First-principles data

At the EAM (force field) level, bcc Fe (Im3̄m, No. 229) ([111] axis strained uniaxially by -1.6%) shows an energy difference ΔE with respect to the unstrained lattice of 2.679 meV per atom and an applied uniaxial stress (σ > 0 for tension) of -4.588 GPa. According to PBEsol, FeVP₂O₈F₂ (P1̄, No. 2) has an E_form of -2.18 eV atom⁻¹. At the rev-vdW-DF2 level, Hf₂Sn₃Te₁₀ (P3̄m1, No. 164) shows a DOS within ~0.4 eV of EF of 0.471 states/eV per atom. According to SevenNet-l3i5 (machine-learned potential), PbFeC2O6 (R-3m) has a volume of 12.4 Å³ per atom. According to HSE06, AgAlO2 (P63/mmc) (+2.4% shear strain between [11-20] and [1-100]) has a calculated bandgap of 2.88 eV. When AgAlO2 (Pna21) is measured, the optical gap is 2.8 eV (give or take 0.1, at an unstated temperature, by diffuse reflectance, on a powder). At the PBEsol level, Ga₅NP₂As₂ (R3m, No. 160) shows a volume of 19.3 Å³ per atom. At the r2SCAN level, Ag₂NiAu (P4/mmm, No. 123) (remark: doubtful: the average over energy may be far from the value at the Fermi level itself, and can even change the other way) shows a DOS within ~0.2 eV of EF of 0.598 states/eV per atom. According to SevenNet-l3i5 (machine-learned potential), Mo6C5 (C2/m) has a frequency of the lowest Γ-point optical mode (negative values denote imaginary frequencies) of 75.01 cm-1. At the rVV10 level, C₂₄H₁₈N₆ (P1̄, No. 2) (external pressure of 1 GPa) shows a frequency of the lowest Γ-point optical mode (negative values denote imaginary frequencies) of 50.11 cm-1. According to r2SCAN+rVV10, Hf2SnS3Se3 (P3m1) has an E_form of -1.28 eV atom⁻¹. At the MACE-MPA-0 (machine-learned potential) level, Pb4ZnTe5 (C2/m) shows a volume of 33.1 Å³ per atom. According to HSE06, MgTiZnGa (Pmmm, No. 47) (remark: doubtful: it includes the strain energy of another functional's geometry) has an E_form of -0.26 eV atom⁻¹. According to Stillinger-Weber (force field), Cd5ZnSTe5 (Pmm2) has a bulk modulus B0 of 47 GPa. According to HSE06, Ga₄TaNb₃O₁₆ (C2, No. 5) ([001] axis strained uniaxially by -1.2%) has a maximum first-shell Nb–neighbour separation r_max of 2.147 Å and a mean transverse normal strain of 0.291 %. At the PBEsol level, ordered Ti₀.₂₅Zr₀.₇₅Co (Pmmm, No. 47) shows an E_form of -0.32 eV atom⁻¹. At the PBEsol+SOC level, UFeGa5 (P4/mmm) (+2% uniaxial strain along [110]) (remark: doubtful) shows a calculated bandgap of 0.00 eV. In the lab, unstrained UFeGa5 (P4/mmm) shows a band gap of 0 eV (a metal, no gap).